Calculated properties

According to r2SCAN, AlAsGa₂Sb₂ [P3m1] (biaxially strained by +0.5% in the (0001) plane) has an elastic strain energy of 0.544 meV per atom and an average of the two in-plane principal stresses (tension taken as positive) of 0.640 GPa.
At the PBE level, tetragonal Si₂W (biaxially strained by -1% in the (001) plane) shows a volume of 13.4 Å³ per atom. In experiments on unstrained Si2W (I4/mmm), the volume is 13.48 Å³/atom (diffraction).
According to PBEsol, Bi₅Pb [P6̄2m] (at p = 1.5 GPa) has a volume of 29.4 Å³ per atom.
According to PBE, I₆NaPb₂Tl [P4/mmm] has a volume of 51.3 Å³ per atom.